Simulation summary

At the WC level, rhombohedral MgGa$_2$P$_2$ [R-3m] shows a ΔE$_f$ of -0.39 eV/atom.
At the PBE level, α-Li$_2$O (ε$_{biax}$ = -2% in the (111) plane) shows a calculated direct band gap of 5.051 eV.
At the PBE+D3(BJ) level, cubic GeS$_2$ [Pa-3] shows an atomic volume of 17.7 Å³/atom. Measurements on GeS2 (I-42d) find a volume of 22.88 Å³/atom (diffraction).
At the PBEsol level, orthorhombic Sn$_3$SSe$_2$ [Cmcm] shows a ΔE$_f$ of -0.44 eV/atom.
According to PET-OMat-S (machine-learned potential), marcasite FeS2 [Pnnm] (+3% biaxial strain in the (001) plane) has an atomic volume of 14.2 Å³/atom. Experiment gives unstrained FeS2 (Pnnm) a volume of 13.61 Å³/atom (diffraction).
At the PBE level, TaNb4N5 [R-3m] shows a lattice constant a of 3.131 Å, a c-axis lattice parameter of 38.13 Å, a crystallographic density D$_x$ of 9.579 g/cm^3, a mean nearest-neighbor separation of 2.201 Å, a d$_{min}$(Ta–first shell) of 2.186 Å and a longest Ta bond length in the first coordination shell of 2.186 Å.
At the GW (G0W0@PBE) level, trigonal ordered Ga$_{0.5}$Sc$_{0.5}$N [P3m1] (using the GaAlN$_2$ cell parameters) shows a calculated direct band gap of 4.428 eV.
At the MACE-MPA-0 (machine-learned potential) level, monoclinic PdNi$_3$Ge$_2$Si$_2$ [Pm] (+1% [001] uniaxial strain) shows an atomic volume of 13.6 Å³/atom.
At the LDA level, orthorhombic AgSbO$_2$ [Pmc2$_1$] shows an atomic volume of 14.1 Å³/atom.
According to HSE06@PBE, tetragonal PbSrHf$_2$O$_6$ [P4/mmm] has a calculated direct band gap of 4.685 eV.
At the PBE+D3(BJ) level, orthorhombic TaW$_2$MoSe$_8$ [Pmm2] shows a lattice constant a of 3.318 Å, a b of 12.66 Å, a c-axis lattice parameter of 5.752 Å, a crystallographic density D$_x$ of 8.773 g/cm^3 and a mean nearest-neighbor separation of 2.542 Å.
At the MACE-MPA-0 (machine-learned potential) level, L12 Fe3Pt [Pm-3m] shows a ΔE$_f$ of -0.07 eV/atom.
According to PBEsol, rhombohedral Sb has an atomic volume of 29.8 Å³/atom. When Sb (R-3m) is measured, the volume is 29.96 Å³/atom (4 K, diffraction).
At the PET-OMAD-S (machine-learned potential) level, trigonal Ti$_2$HfCN$_2$ [P3m1] shows an atomic volume of 10.2 Å³/atom.
According to MACE-MPA-0 (machine-learned potential), rhombohedral Ga$_2$Al$_2$AsSb$_3$ [R3m] has a wavenumber of the lowest-lying optical phonon at the Brillouin zone centre (negative if imaginary) of 40.73 cm-1.
According to MACE-MPA-0 (machine-learned potential), NaLaZr2O6 [Cm] has a ΔE$_f$ of -3.27 eV/atom.
At the PBEsol level, cubic SrZrO$_3$ [Pm-3m] shows a calculated band-gap energy of 3.24 eV.
At the PBEsol level, orthorhombic ordered Ba$_{0.75}$Sr$_{0.25}$Si$_2$ [Cmmm] (ε$_{biax}$ = +0.8% in the (001) plane) shows a DOS within ~0.4 eV of E$_F$ of 0.511 states/eV per atom, an E$_{strain}$ of 0.932 meV/atom and an avg. in-plane stress (+ = tension) of 0.707 GPa.
At the LDA (VWN) level, rhombohedral NbCu [R-3m] shows a DOS within ~0.2 eV of E$_F$ of 0.855 states/eV per atom and a ⟨v$_F$⟩ of 5.343 10⁵ m/s.
According to PBE, Ba2AlAsSe6 [P4/mmm] has a crystallographic density D$_x$ of 5.218 g/cm^3, a mean nearest-neighbor separation of 2.765 Å, a lattice constant a of 5.122 Å, a c-axis lattice parameter of 10.31 Å and a mean distance d$_{avg}$ of the 6 nearest atoms from the As site of 2.582 Å.
According to PBE, LiMgPt4 [P-6] has a calculated band-gap energy of 0.00 eV.
At the PBE+U level, monoclinic Li$_3$Co$_4$NbO$_8$ [C2/m] shows a total magnetic moment per atom of 0.00 μ_B/atom.
At the GFN1-xTB (tight binding) level, TaSi3C4 [P3m1] (-1.6% uniaxial strain along [0001]) shows an atomic volume of 11.8 Å³/atom.
According to PBEsol, famatinite-type Cu$_3$AsSe$_4$ (-0.75% [001] uniaxial strain) has an atomic volume of 21.0 Å³/atom.
At the PBE level, HfZr7N8 [I4/mmm] shows an atomic volume of 12.1 Å³/atom.
At the PBEsol level, trigonal ordered In$_{0.25}$Ga$_{0.75}$Sb [P3m1] (ε$_{biax}$ = +1.5% in the (0001) plane) shows a lattice constant a of 4.448 Å, a c-axis lattice parameter of 14.36 Å, a crystallographic density D$_x$ of 5.476 g/cm^3, a mean nearest-neighbor separation of 2.683 Å, a d$_{min}$(Ga–first shell) of 2.657 Å and a longest Ga bond length in the first coordination shell of 2.699 Å.
According to WC, orthorhombic VPtNi [Pmmm] (ε$_{biax}$ = +3% in the (001) plane) has a DOS within ~0.2 eV of E$_F$ of 0.895 states/eV per atom.
According to r2SCAN, monoclinic W$_3$Ag [P2/m] (-2% [010] uniaxial strain) has a DOS within ~0.2 eV of E$_F$ of 0.582 states/eV per atom.
According to r2SCAN, cubic ordered NaBr$_{0.75}$Cl$_{0.25}$ [Pm-3m] has a lattice constant a of 5.853 Å, a crystallographic density D$_x$ of 3.040 g/cm^3, a mean nearest-neighbor separation of 2.927 Å, a d$_{min}$(Cl–first shell) of 2.927 Å and a longest Cl bond length in the first coordination shell of 2.927 Å.
According to PBE, rhombohedral BiAs [R3m] (remark: without LO-TO splitting) has a highest Γ-point phonon frequency of 152 cm-1.
At the r2SCAN level, cubic perovskite KNbO$_3$ (ε$_{biax}$ = -1.5% in the (110) plane) shows a calculated direct band gap of 2.523 eV.
According to PBE+D3(BJ), trigonal CdGa$_2$PbO$_6$ [P-3m1] has a DOS within ~0.2 eV of E$_F$ of 0.313 states/eV per atom.